Calculated properties

| Compound | Space group | System | Functional | Calculated bandgap [eV] | experiment |
|---|---|---|---|---|---|
| Sr<sub>2</sub>Pb<sub>4</sub>I<sub>11</sub>Br | Pm | - | DD-r2SCANH | 3.7 | - |
| Cd<sub>3</sub>Hg<sub>2</sub>S<sub>4</sub>Se | I-4m2 | (100) facet, film thickness 6.3 Å | r2SCAN+D3(BJ) | 1.3 | - |
| Ga5P3As2 | C2 | (100) surface, 17.5 Å film | HSE06@PBE | 1.7 | bulk GaAs0.4P0.6 (alloy, F-43m): band gap 2.1 eV (300 K) |
| Cs<sub>2</sub>Tl<sub>2</sub>Te<sub>2</sub>Se | P-1 | - | HSE06 hybrid DFT | 0.0 | - |
| ZrNiSi | P4/nmm | (001) facet, film thickness 12.7 Å | r2SCAN meta-GGA | 0.0 | - |
| Ca2RuIrO6 | C2/m | - | MS2 | 0.0 | - |
| HfTi<sub>3</sub>C<sub>2</sub>As<sub>2</sub> | P3m1 | (11-20) facet, film thickness 6.4 Å | HSE06 hybrid DFT | 0.0 | - |
| Hf2Zr2VN5 | C2/m | (110) surface, 11.9 Å film | HISS | 0.0 | - |
| MgScCu<sub>2</sub> | Fm-3m | (110) facet, film thickness 4.5 Å | HSE06 hybrid DFT | 0.0 | - |
| MoPt<sub>8</sub> | I4/mmm | (110) facet, film thickness 11.8 Å | DFT-LDA | 0.0 | - |
| Hf<sub>5</sub>TaW<sub>2</sub>C<sub>8</sub> | P2/m | - | HISS+SOC | 0.0 | - |
| HfZrTa4Mo2C6 | Pm | - | HSE06 hybrid DFT | 0.0 | - |
| LiScI<sub>4</sub> | C2/m | 2D form, 2 monolayers | sX-LDA | 2.3 | - |
| Cd2HgO3 | Imm2 | (010) surface, 16.2 Å film | HSE06 hybrid DFT | 0.8 | - |
| TiSnS<sub>3</sub>Se | Pm | 2D form, 2 monolayers | mTASK | 1.0 | - |
| Hf<sub>6</sub>CuTe<sub>2</sub> | P-62m | (10-10) facet, film thickness 19.5 Å | HSE06 hybrid DFT | 0.0 | - |